Computed values

PBEsol predicts that LiCu₂TaSeS₃ (No. 46) has a formation enthalpy of -0.77 eV/atom.
AM05 gives Ca3SrNb2O9 (P-3m1) (remark: doubtful: it includes the strain energy of another functional's geometry) a formation enthalpy of -2.86 eV/atom.
rVV10 predicts that C₆H₈Tl₂O₄ (No. 2) has a bulk modulus of 28 GPa.
GFN1-xTB (tight binding) gives SiGe (No. 115) (biaxial ε∥ = +1%, (100) plane) a volume of 23.4 Å³ per atom.
rVV10 gives HfPtS₂Se₂ (No. 8) (remark: without LO-TO splitting) a highest-frequency Γ mode without LO–TO splitting of 341 cm⁻¹.
HSE06 gives LaCoIr (No. 74) (at a pressure of 20 GPa) a computed band gap Eg of 0.00 eV.
r2SCAN gives SnPb₅S₃TeSe₂ (No. 8) a formation enthalpy of -0.58 eV/atom.
r2SCAN gives Ba2Mg6Si2Ge (Imm2) a formation enthalpy of -0.32 eV/atom.
PBEsol gives Pb₄ZnS₅ (No. 79) (in the Pb₄CdS₅ lattice) a computed lowest direct band-gap energy E_dir of 1.097 eV.
r2SCAN-L predicts that ruthenium (No. 223) has a DOS near EF (about ±0.2 eV) of 1.424 states/eV per atom.
AM05 predicts that MnFe₆ (No. 12) (ε_[010] = +3%, uniaxial) (remark: not the ground state; doubtful) has a total magnetic moment per atom of 0.44 Bohr magnetons per atom.
EAM (force field) gives Fe₂AuPdNi₄ (No. 123) an elastic stiffness constant C44 of 76.50 GPa, a Poisson's ratio (Voigt–Reuss–Hill average) of 0.347, a polycrystalline longitudinal sound velocity of 4.311 km s⁻¹, a vt (polycrystal) of 2.085 km s⁻¹ and a θD^el of 301.4 K.
PBEsol predicts that TiNi₂Si₆ (No. 71) (biaxial ε∥ = +2%, (010) plane) has a DOS near EF (about ±0.2 eV) of 0.473 states/eV per atom, a strain energy Es of 5.306 meV per atom and an average of the two in-plane principal stresses (tension taken as positive) of 2.831 GPa.
In the lab, TaRu (Pm-3m) at ambient pressure shows a volume of 16.19 Å³/atom (diffraction). PBEsol gives B2 TaRu (No. 221) (at a pressure of 4.5 GPa) a volume of 15.3 Å³ per atom.
In experiments on V3Au (Pm-3n), the band gap is 0 eV (A15, a metal, no gap). HSEsol predicts that A15 V₃Au has a computed band gap Eg of 0.00 eV.
TM predicts that Ti₄FeC₂N₃ (No. 160) (remark: doubtful: it includes the strain energy of another functional's geometry) has a formation enthalpy of -1.13 eV/atom.
PBEsol gives In₂GaAl₂As₅ (No. 119) a vt (polycrystal) of 2.635 km s⁻¹ and a θD^el of 299.3 K.
Experimentally, unstrained ZnO (P63mc) has a volume of 11.80 Å³/atom (diffraction). rigid-ion Morse (force field) predicts that rock-salt zinc oxide (No. 225) (ε_[111] = -1.5%, uniaxial) has a volume of 9.0 Å³ per atom.
PBEsol gives Ti₂Fe₂Ir₂SnAl (No. 115) a DOS near EF (about ±0.2 eV) of 0.390 states/eV per atom, an electron spin polarization in an energy window around EF of 85.39 % and a largest single-site spin moment (m_max) of 0.608 μB.
rVV10 predicts that SnPbAs₂ (No. 160) has a DOS near EF (about ±0.2 eV) of 0.551 states/eV per atom and an average Fermi velocity of 6.752 10⁵ m/s.
BLYP gives TaCoPtAl (No. 216) a DOS near EF (about ±0.2 eV) of 0.854 states/eV per atom, an average Fermi velocity of 2.472 10⁵ m/s, an electron spin polarization in an energy window around EF of -52.91 % and a largest single-site spin moment (m_max) of 1.151 μB.
WC predicts that La3Mg4Y (P4/mmm) has a bulk modulus of 40 GPa.
PBEsol predicts that WMoAuAl₅ (No. 25) has a θD^el of 452.9 K.
Experimentally, Ni0.75Au0.25 (alloy, Fm-3m) has a saturation moment per atom of 0.32 μB (quenched solid solution, from saturation magnetisation extrapolated to 0 K). LDA gives Ni3Au (P63/mmc) a total magnetic moment per atom of 0.39 Bohr magnetons per atom.
BEEF-vdW gives La₂AsSe (No. 123) a DOS near EF (about ±0.4 eV) of 0.520 states/eV per atom and an energy relative to the ordered Pmmn structure of 3.384 meV per atom.
MACE-MPA-0 (machine-learned potential) predicts that TaAg₆Sb (No. 123) (remark: without LO-TO splitting) has a highest-frequency Γ mode without LO–TO splitting of 136 cm⁻¹.
DD-RSH-CAM predicts that chlorine (No. 12) has a computed lowest direct band-gap energy E_dir of 6.379 eV.
PBEsol predicts that Nb2Co7 (C2/m) has a total magnetic moment per atom of 0.61 Bohr magnetons per atom.
PET-OMat-S (machine-learned potential) gives Mg₂HgZnS₄ (No. 160) (30% unlike-species pairs, R3m ordering) a formation enthalpy of -0.93 eV/atom.
LAK predicts that SnSi₄C₃Ge₂ (No. 44) has a computed band gap Eg of 0.00 eV.
HSEsol gives URuGa₅ (No. 123) (remark: not the ground state) a DOS near EF (about ±0.2 eV) of 0.364 states/eV per atom, an electron spin polarization in an energy window around EF of 5.34 % and a largest single-site spin moment (m_max) of 2.008 μB.
HSE06+D3(BJ) predicts that HfMoSe₄ (No. 8) has a DOS near EF (about ±0.2 eV) of 0.216 states/eV per atom.